Calculated properties

DFT-PBEsol predicts that Ga4RbCs3H4 (Pm, monoclinic) has a volume per atom of 33 Å³/atom.
DFT-HSE06 predicts that PtCoBr6 (C2/m, monoclinic) (spins alternating (110) planes) has a net spin moment of 0.0 μ_B/atom.
SCAN gives In3Al2PSb4 (C2) (+3% biaxial strain in the (001) plane, other dimensions held) a computed minimum vertical band gap of 0.173 eV.
PBEsol+DMFT predicts that MoSi3C4 (Amm2, orthorhombic) (at 6 GPa) has a maximum long-time d-shell magnetic moment in the paramagnetic phase of 0.313 μB, a max. instantaneous d moment of 1.780 μB and a quasiparticle mass enhancement of 1.217.
r2SCAN+SOC gives BaRh3Zn2 (P6/mmm) (-1.2% biaxial strain in the (0001) plane) a volume per atom of 18 Å³/atom.
SevenNet-l3i5 (machine-learned potential) gives Au4PdY (F-43m, cubic) a volume per atom of 20 Å³/atom.
MACE-MPA-0 (machine-learned potential) predicts that BiLiBa (P6_3/mmc, hexagonal) (remark: without LO-TO splitting) has a highest phonon wavenumber at q = 0 (without LO–TO splitting) of 286 cm^-1.
PET-OMAD-S (machine-learned potential) gives Zn7Ni (Fm-3m, cubic) a volume per atom of 13 Å³/atom.
MGGAC gives PtCo5MoTa (P4/mmm, tetragonal) (on the lattice of TaMoCo5Ni) a net spin moment of 0.3 μ_B/atom.
DFT-PBEsol predicts that GaZn2LiS4 (I-42m, tetragonal) (-1.6% biaxial strain in the (100) plane) has an E_strained − E_unstrained of 2.856 meV atom⁻¹ and a ⟨σ_∥⟩ (tension positive) of -1.314 GPa.
In experiments on unstrained Ni4Mo (I4/m), the volume is 11.66 Å³/atom (diffraction). DFT-PBEsol gives D1a Ni4Mo (-1.5% uniaxial strain along [110]) a volume per atom of 11 Å³/atom.
TM gives hcp Nb (P6_3/mmc, hexagonal) an electronic DOS in a window of about ±0.2 eV centered on the Fermi energy of 1.373 states/eV per atom, an avg. Fermi velocity v_F of 4.726 10⁵ m/s and an energy relative to the body-centred cubic (bcc) structure of 308.3 meV atom⁻¹.